lead chloride (space group Fm-3m, cubic) | rSCAN | conduction-band effective mass 0.47 mₑ
intermetallic Hf2Au (space group I4/mmm, tetragonal) | PBEsol | volume 20 Å3/atom [expt.: volume = 20.19 Å³/atom (diffraction)]
γ-TiAl (space group P4/mmm) | r2SCAN | resistivity ρ at 300 K 17 μΩ-cm [expt.: TiAl (phase not stated): resistivity = 48.5 μΩ cm (fused sample)]
B1 sodium chloride | PBEsol | average κL at 300 K 5.218 W/mK | Tr(κL)/3 at 300 K with zero isotopic mass variance 5.313 W/mK [expt.: thermal conductivity = 6.4 W/(m K) (300 K)]
fcc iridium, biaxially strained by +1.5% in the (001) plane | r2SCAN | 300 K lattice-scattering resistivity in the basal plane 5.237 μΩ-cm | c-axis electron-phonon resistivity at 300 K 5.432 μΩ-cm | λe-ph 0.464 | electron mean free path λ (300 K) 7.654 nm [expt.: unstrained Ir (Fm-3m): resistivity = 5.3 μΩ cm (298 K, near room temperature), resistivity = 4.71 μΩ cm (wrought metal), electron–phonon coupling constant = 0.34 (by McMillan's formula)]
hcp Mg (space group P63/mmc), at 2 GPa | PBE | calculated bandgap 0.0 eV [expt.: Mg (P63/mmc) at ambient pressure: band gap = 0 eV (a metal, no gap)]
intermetallic Ti2Cd (space group I4/mmm, tetragonal), biaxially strained by -0.8% in the (001) plane | PBEsol | D(E) averaged from about 0.2 eV below to about 0.2 eV above EF 0.608 states/eV per atom | mean magnitude of the group velocity on the Fermi surface 2.996 10⁵ m/s | direction-averaged ωp 3.510 eV | in-plane Drude plasma frequency 3.660 eV | ħω_p,c 3.190 eV | bulk resistivity × MFP, directional mean 15.85 10⁻¹⁶ Ω m²
Cd2ZnSeTe2 (space group I-4m2) | PET-OMat-S (machine-learned potential) | polycrystalline shear modulus in the Voigt-Reuss-Hill approximation 15.63 GPa | VRH Young's modulus 41.43 GPa | elastic stiffness constant C11 64.81 GPa | elastic stiffness constant C12 19.81 GPa | elastic stiffness constant C13 33.26 GPa | elastic stiffness constant C33 52.60 GPa